DFT results

Ba3HfSn2O9 (P4/mmm, no. 123) by MACE-MPA-0 (machine-learned potential) → bulk modulus B 141 GPa
CaGa2 (Fd-3m, no. 227) by DFT (PBEsol) → bulk modulus B 56 GPa
ordered Zn0.25Cd0.75Se (P-43m, no. 215) by PBEsol+D3(BJ) → bulk modulus B 61 GPa
Co (Fm-3m, no. 225) by DFT (PBEsol) → bulk modulus B 248 GPa; vs experiment: bulk modulus 182 GPa (300 K)
YPtBi (F-43m) by DFT (PBEsol) → bulk modulus B 98 GPa
CaPbTi2O6 (Pmm2) by DFT (PBE) → bulk modulus B 71 GPa
NbRuMo2 (Fm-3m, no. 225) by PET-OMat-S (machine-learned potential) → bulk modulus B 223 GPa
marcasite-type RuP2 by r2SCAN meta-GGA → bulk modulus B 201 GPa
Ga4Al3As7 (R3m, no. 160) by GFN1-xTB (tight binding) → bulk modulus B 61 GPa
Y2GaAlO6 (R3, no. 146) by MACE-MPA-0 (machine-learned potential) → bulk modulus B 164 GPa
CaMgGe (F-43m, no. 216) by vdW-DF-cx → bulk modulus B 42 GPa
Li2NbOsO6 (R3, no. 146) by SevenNet-0 (machine-learned potential) → bulk modulus B 115 GPa
Sc2Cd2CP2 (P-6m2, no. 187) by PET-OMAD-S (machine-learned potential) → bulk modulus B 92 GPa
LaRhSn3 (I4mm, no. 107) by PET-OMat-S (machine-learned potential) → bulk modulus B 74 GPa
Ga3P2As (I-4m2, no. 119), on the lattice of In3P2As by DFT (PBEsol) → bulk modulus B 21 GPa
Cr2CN (P4/mmm, no. 123) by SevenNet-l3i5 (machine-learned potential) (remark: not the ground state) → bulk modulus B 282 GPa